crystal & space group & case & method & remark & result & measured \\
\hline
SbAsO4 & - & O-site Cl (Cl_O) (site 3 of 3) in a sheet, site fraction 1/16 & HSE06@PBE & - & calculated largest spacing between adjacent energy levels near the Fermi level 1.717 eV; calculated electronic gap between occupied and empty levels 1.610 eV; net spin magnetic moment per cell 1 μB; largest local spin magnetic moment μ_spin 0.213 μB & - \\
WMo3S4Se4 & P3m1, #156 & neutral Se vacancy defect (v_Se) (site 3 of 4), supercell of 36 atoms & HSE06@PBE & - & calculated largest spacing between adjacent energy levels near the Fermi level 0.981 eV; calculated electronic gap between occupied and empty levels 0.981 eV & - \\
SiGe & P1, #1 & Si-site B (B_Si) (site 3 of 6), site fraction 1/12 & LDA & - & calculated largest spacing between adjacent energy levels near the Fermi level 0.335 eV; calculated electronic gap between occupied and empty levels 0.000 eV & Si0.5Ge0.5 (alloy, amorphous): optical gap 1.43 eV (film, hydrogenated a-Si,Ge:H, about 50 at.% Ge, magnetron sputtered, Tauc plot) \\
NaCrSe2 & R-3m, #166 & Cr-site Pt (Pt_Cr), 25% Pt doping & PBE0 & doubtful: the moment doesn't fit the electron count, so bands are partly filled on this k-mesh & calculated largest spacing between adjacent energy levels near the Fermi level 0.536 eV; calculated electronic gap between occupied and empty levels 0.000 eV; net spin magnetic moment per cell 8.75 μB; largest local spin magnetic moment μ_spin 3.116 μB & - \\
MgO & - & Mg-site Cu (Cu_Mg), site fraction 1/16 & PBEsol & - & calculated largest spacing between adjacent energy levels near the Fermi level 2.960 eV; calculated electronic gap between occupied and empty levels 0.000 eV & undoped MgO (Fm-3m): band gap 7.83 eV \\
H2Cd2O2BrCl & P3m1, #156 & Br-site S (S_Br), site fraction 1/4 & r²SCAN & - & calculated largest spacing between adjacent energy levels near the Fermi level 1.679 eV; calculated electronic gap between occupied and empty levels 0.000 eV & - \\
Mg3Zn2O5 & R-3m & - & PW91 & - & calculated largest spacing between adjacent energy levels near the Fermi level 2.945 eV; calculated electronic gap between occupied and empty levels 2.945 eV & - \\
GeSi5N8 & I-4 & neutral Si vacancy (site 2 of 2), 28-atom cell & HSE03 & - & calculated largest spacing between adjacent energy levels near the Fermi level 2.421 eV; calculated electronic gap between occupied and empty levels 1.109 eV; net spin magnetic moment per cell 4 μB; largest local spin magnetic moment μ_spin 0.512 μB & - \\
Ba2SrTi3O9 & P4mm, #99 & neutral O vacancy defect (v_O) (site 4 of 6), supercell of 30 atoms & LDA & - & calculated largest spacing between adjacent energy levels near the Fermi level 1.792 eV; calculated electronic gap between occupied and empty levels 0.000 eV & - \\
Li2AgAl3O6 & C2/m, #12 & - & PBE+D3 & - & calculated largest spacing between adjacent energy levels near the Fermi level 2.418 eV; calculated electronic gap between occupied and empty levels 2.418 eV & - \\
Ga2SeS & P-6m2 & neutral S vacancy, 32-atom cell & HSE06@PBE & - & calculated largest spacing between adjacent energy levels near the Fermi level 0.780 eV; calculated electronic gap between occupied and empty levels 0.780 eV & - \\
Mg3S2Te & P3m1 & - & HSE06@PBE & - & calculated largest spacing between adjacent energy levels near the Fermi level 2.110 eV; calculated electronic gap between occupied and empty levels 2.110 eV & - \\
defect chalcopyrite ZnIn2Se4 & - & -1% biaxial strain in the (001) plane & HSE06 & - & calculated largest spacing between adjacent energy levels near the Fermi level 1.976 eV; calculated electronic gap between occupied and empty levels 1.976 eV & unstrained ZnIn2Se4 (defect chalcopyrite, I-4): band gap 1.82 eV (photoelectric) \\
In8P3As5 & Pm, #6 & - & r²SCAN & - & calculated largest spacing between adjacent energy levels near the Fermi level 0.376 eV; calculated electronic gap between occupied and empty levels 0.376 eV & - \\
MgCd3Se2Te2 & Pm, #6 & - & r²SCAN & - & calculated largest spacing between adjacent energy levels near the Fermi level 1.019 eV; calculated electronic gap between occupied and empty levels 1.019 eV & - \\
CdZnS2 & P3m1, #156 & neutral Zn antisite on the Cd site (Zn_Cd) (site 3 of 3), supercell of 36 atoms & HSE06@PBE & - & calculated largest spacing between adjacent energy levels near the Fermi level 2.389 eV; calculated electronic gap between occupied and empty levels 2.389 eV & - \\
hexagonal diamond Si & P63/mmc & - & MS2 & - & calculated largest spacing between adjacent energy levels near the Fermi level 0.876 eV; calculated electronic gap between occupied and empty levels 0.876 eV & band gap 1.2 eV (4-layer polytype, optical transmission) \\
rutile SnO2 & - & neutral native O interstitial (O_i), supercell of 24 atoms & PBEsol+D3(BJ) & - & calculated largest spacing between adjacent energy levels near the Fermi level 0.647 eV; calculated electronic gap between occupied and empty levels 0.647 eV & undoped SnO2 (P42/mnm): band gap 3.6 eV (300 K, optical) \\
GeSiO4 & P-421m, #113 & O-site N (N_O) (next to 2 Ge and 1 Si), 12.5% N doping & revTPSS & - & calculated largest spacing between adjacent energy levels near the Fermi level 2.129 eV; calculated electronic gap between occupied and empty levels 0.690 eV & - \\
GeSi9 & I-4, #82 & - & r²SCAN & - & calculated largest spacing between adjacent energy levels near the Fermi level 0.767 eV; calculated electronic gap between occupied and empty levels 0.767 eV & - \\
GaAl3N4 & P3m1, #156 & - & LDA & - & calculated largest spacing between adjacent energy levels near the Fermi level 3.521 eV; calculated electronic gap between occupied and empty levels 3.521 eV & Al0.75Ga0.25N (alloy, wurtzite, P63mc): band gap 5.25 eV (film, 300 K, deep-UV photoluminescence) \\
InAl6P5As2 & Imm2, #44 & neutral P antisite on the As site (P_As) (next to 2 Al and 2 In), supercell of 28 atoms & HSE06@PBE & - & calculated largest spacing between adjacent energy levels near the Fermi level 2.019 eV; calculated electronic gap between occupied and empty levels 2.019 eV & - \\
xenotime-type LuAsO4 & - & - & PBE0 & - & calculated largest spacing between adjacent energy levels near the Fermi level 6.598 eV; calculated electronic gap between occupied and empty levels 6.598 eV & - \\
LuAl3O6 & R3, #146 & Al-site Ge (Ge_Al) (site 1 of 3), site fraction 1/12 & HSE06@PBE & - & calculated largest spacing between adjacent energy levels near the Fermi level 3.433 eV; calculated electronic gap between occupied and empty levels 1.374 eV; net spin magnetic moment per cell 1 μB; largest local spin magnetic moment μ_spin 0.248 μB & - \\
In2AlP3 & P3m1 & neutral F interstitial, 24-atom cell & r²SCAN & - & calculated largest spacing between adjacent energy levels near the Fermi level 1.683 eV; calculated electronic gap between occupied and empty levels 0.000 eV & - \\
HfZr3O8 & Amm2, #38 & - & PBE & - & calculated largest spacing between adjacent energy levels near the Fermi level 4.150 eV; calculated electronic gap between occupied and empty levels 4.150 eV & - \\
K6Cl5Br & C2/m, #12 & Cl-site S (S_Cl) (site 1 of 3), 20% S doping & PBEsol & - & calculated largest spacing between adjacent energy levels near the Fermi level 3.452 eV; calculated electronic gap between occupied and empty levels 0.000 eV & - \\
HfTiO4 & P-421m, #113 & neutral F interstitial defect (F_i), supercell of 24 atoms & r2SCANh & - & calculated largest spacing between adjacent energy levels near the Fermi level 2.158 eV; calculated electronic gap between occupied and empty levels 0.000 eV & HfTiO4 (orthorhombic, Pbcn): optical gap 3.42 eV (film, as deposited, indirect allowed transition, XPS Hf:Ti 0.48:0.52, optical absorption) \\
BaSrHf2O6 & Cmmm, #65 & - & HSE06@PBE & - & calculated largest spacing between adjacent energy levels near the Fermi level 5.416 eV; calculated electronic gap between occupied and empty levels 5.416 eV & - \\
rock-salt AgCl & Fm-3m, #225 & neutral Li interstitial defect (Li_i), supercell of 32 atoms & GFN1-xTB (tight binding) & - & calculated largest spacing between adjacent energy levels near the Fermi level 1.438 eV; calculated electronic gap between occupied and empty levels 0.000 eV & undoped AgCl (Fm-3m): band gap 3.0 eV \\
Co3Zn2O8 & P63mc, #186 & - & r2SCANh & - & calculated largest spacing between adjacent energy levels near the Fermi level 1.499 eV; calculated electronic gap between occupied and empty levels 1.499 eV; largest local spin magnetic moment μ_spin 0.760 μB & - \\
InGa2N3 & P3m1, #156 & neutral N vacancy defect (v_N) (site 2 of 6), supercell of 36 atoms & PBE & - & calculated largest spacing between adjacent energy levels near the Fermi level 0.795 eV; calculated electronic gap between occupied and empty levels 0.000 eV & - \\